Simulation summary

Q: What does DFT-PBE give for tetragonal CoNiZnSn in P4mm, #99?
A: The density is 9.027 g/cm³, the mean distance to the nearest neighbour is 2.602 Å, the lattice constant a is 3.106 Å, the lattice constant c is 5.752 Å and the mean distance from the Co site to its 13 nearest neighbours is 2.772 Å.

Q: What does DFT-PBE give for CaAgIn10 in P6/mmm?
A: The density is 6.053 g/cm³, the mean distance to the nearest neighbour is 3.193 Å, the lattice constant a is 6.032 Å, the lattice constant c is 11.29 Å and the mean distance from the Ag site to its 6 nearest neighbours is 3.483 Å.

Q: What does PBE+D3(BJ) give for trigonal Sn3TiS4Se4 in P3m1, #156?
A: The density is 5.096 g/cm³, the mean distance to the nearest neighbour is 2.595 Å, the lattice constant a is 3.685 Å, the lattice constant c is 23.50 Å and the mean distance from the Sn site to its 6 nearest neighbours is 2.638 Å.

Q: What does DFT-PBEsol give for monoclinic Pb3Ge5 in Cm, #8?
A: The density is 7.476 g/cm³, the mean distance to the nearest neighbour is 2.635 Å, the lattice constant a is 14.47 Å, the lattice constant b is 3.809 Å, the lattice constant c is 9.078 Å and the β of the conventional cell is 119.0 °.

Task: estimate the DFT-PBE result for A15 Mo3Ga in Pm-3n, #223 (under biaxial strain of +1% in the (001) plane).
Answer: density 9.555 g/cm³, mean distance to the nearest neighbour 2.561 Å, shortest distance from Ga to its first shell of neighbours 2.771 Å, longest distance from Ga to its first shell of neighbours 2.803 Å and strain normal to the (001) plane -0.586 %

Q: What does DFT-PBE give for tetragonal FeGe2 in P4/mmm, #123?
A: The density is 7.549 g/cm³, the mean distance to the nearest neighbour is 2.492 Å, the lattice constant a is 2.858 Å, the lattice constant c is 5.417 Å and the mean distance from the Ge site to its 5 nearest neighbours is 2.494 Å.
As measured, FeGe2 (tetragonal, I4/mcm) has a density of 7.7 g/cm³.

Task: estimate the DFT-PBEsol result for tetragonal SmYAu2Bi4 in P4mm, #99.
Answer: density 11.90 g/cm³, mean distance to the nearest neighbour 3.097 Å, lattice constant a 4.626 Å, lattice constant c 9.578 Å and mean distance from the Sm site to its 12 nearest neighbours 3.341 Å

Task: estimate the DFT-PBEsol result for orthorhombic SnGe2O6 in C222, #21.
Answer: density 3.628 g/cm³, mean distance to the nearest neighbour 1.759 Å, lattice constant a 5.493 Å, lattice constant b 9.794 Å, lattice constant c 6.126 Å and mean distance from the Ge site to its 4 nearest neighbours 1.737 Å

Task: estimate the rev-vdW-DF2 result for monoclinic PbGeO2 in Cm, #8.
Answer: density 7.376 g/cm³, mean distance to the nearest neighbour 2.000 Å, lattice constant a 4.977 Å, lattice constant b 4.860 Å, lattice constant c 11.62 Å and β of the conventional cell 92.28 °

Task: estimate the DFT-r2SCAN result for pyrite-type PtBi2 in Pa-3, #205.
Answer: density 13.12 g/cm³, mean distance to the nearest neighbour 2.798 Å, lattice constant a 6.770 Å and shortest distance from Pt to another atom 2.798 Å
When it is measured, the density is 13.526 g/cm³ (pyrite, 298 K) and a = 6.695 Å (quoted from Wallbaum).

Q: What does DFT-PBEsol give for delta′-NbN in P63/mmc, #194 (initial structure: NiAs type)?
A: The density is 8.363 g/cm³, the mean distance to the nearest neighbour is 2.219 Å, the lattice constant a is 2.904 Å, the lattice constant c is 5.813 Å and the shortest distance from Nb to another atom is 2.219 Å.
In the lab, it shows a = 2.97, c = 5.55 Å (δ'). In the lab, NbN (phase not stated) shows a density of 8470 kg/m³.

Task: estimate the DFT-PBE result for monoclinic Pb2BiTaS6 in C2/m, #12.
Answer: density 6.491 g/cm³, mean distance to the nearest neighbour 2.577 Å, lattice constant a 12.05 Å, lattice constant b 7.105 Å, lattice constant c 7.221 Å and β of the conventional cell 124.5 °

Q: What does DFT-PBE give for cubic CaCu3Sn4O12 in Im-3, #204?
A: The density is 6.346 g/cm³, the mean distance to the nearest neighbour is 2.052 Å, the lattice constant a is 7.774 Å and the mean distance from the Sn site to its 6 nearest neighbours is 2.089 Å.

Q: What does DFT-PBE give for CsCl-type MnHg in Pm-3m (remark: not the ground state)?
A: The density is 11.50 g/cm³, the mean distance to the nearest neighbour is 2.883 Å, the lattice constant a is 3.329 Å and the mean distance from the Mn site to its 12 nearest neighbours is 3.032 Å.
When it is measured, a = 3.315 Å (CsCl type).

Task: estimate the DFT-PBE result for cubic RuCo3 in Pm-3m, #221.
Answer: density 10.10 g/cm³, mean distance to the nearest neighbour 2.528 Å, lattice constant a 3.575 Å and mean distance from the Ru site to its 12 nearest neighbours 2.528 Å

Task: estimate the DFT-PBE result for tetragonal CaSrSn2O6 in P4/mmm, #123.
Answer: density 5.600 g/cm³, mean distance to the nearest neighbour 2.208 Å, lattice constant a 4.089 Å, lattice constant c 8.177 Å and mean distance from the Ca site to its 12 nearest neighbours 2.874 Å